First-principles data

Formula	Space group	Case	Functional	Remark	Computed lowest direct band-gap energy E_dir [eV]	lab value
orthorhombic Ba2Sr2MoRuO8	No. 38	(001) in-plane biaxial strain of -1%	GGA-PBE	doubtful: the gap is so narrow that the bands may be crossed or inverted	0.600	-
CdSnO3	R32	-	GGA-PBE	-	0.607	CdSnO3 (Pnma): band gap = 3.0 eV (powder)
LiAsO2	P4mm	on the lattice of LiSbO2	HSE06@PBE	-	2.618	-
monoclinic TiPtS2Se2	No. 10	-	LDA	doubtful: the gap is so narrow that the bands may be crossed or inverted	0.160	-
GeP	-	sheet, in-plane ε_xx = ε_yy = +1.2%	GLLB-SC	-	2.651	-
tetragonal BaTiO3	-	+1% strain applied along the [001] axis	GW (G0W0 from PBEsol)	-	3.892	unstrained BaTiO3 (P4mm): smallest direct gap = 3.05 eV (298 K, optical absorption)
perovskite BaZrS3	Pnma	-	HSE06@PBE	-	1.718	band gap = 1.81 eV (distorted perovskite, ceramic, 300 K, photoluminescence)
Si2N2O	Cmc21	-2.4% biaxial strain in the (001) plane, other dimensions held	HSE	-	6.980	-
orthorhombic TiSiO4	No. 65	keeping the SnSiO4 lattice	LDA	-	0.930	-
WTe2	-	sheet	WC	-	1.211	-
wurtzite BN	-	-3% equibiaxial strain in (10-10), other strain components zero	GGA-PBE	-	7.971	BN (hexagonal (h-BN), P63/mmc): smallest direct gap = 6.45 eV (film, doped, 300 K, photocurrent excitation spectroscopy)
Ge2CO6	C2	+1.5% shear strain between [010] and [100]	HSE06@PBE	-	5.800	-
InS	-	sheet, in-plane ε_xx = ε_yy = -1%	rSCAN	-	2.697	-
hexagonal K5NaTe3	No. 189	keeping the K5NaSe3 lattice	r²SCAN	-	1.870	-
trigonal ordered Mg0.5Zn0.5O	No. 156	(0001) in-plane biaxial strain of +3.6%	GGA-PBEsol	-	1.530	Mg0.5Zn0.5O (alloy, P63mc): band gap = 4.5 eV (film)
SnGeO4	Cmmm	+3% uniaxial strain along [001]	GW (G0W0 from PBE)	-	1.855	-
trigonal CsRbZrF6	No. 164	-1.5% strain applied along the [1-100] axis	r²SCAN	-	7.601	-
CuAu-ordered Ga0.5Al0.5N	-	(110) in-plane biaxial strain of +1.5%	HSE	-	3.984	-
GaTe	-	sheet	GGA-PBE	-	1.629	-
tetragonal KLaSn2O6	No. 123	-	LAK	-	3.527	-
trigonal Mg3CdZn2Se6	No. 156	+3.38% [1-100]/[0001] shear strain	HSE06@PBE	-	2.045	-
cubic Pb2LuNbO6	No. 225	-	SCAN	-	2.711	-
MgCd2Te3	P3m1	-	GGA-PBEsol	-	0.882	-
Ga2Ge2S5	-	sheet, on the lattice of Sc2Ge2S5	GGA-PBE	doubtful: the gap is so narrow that the bands may be crossed or inverted	0.857	-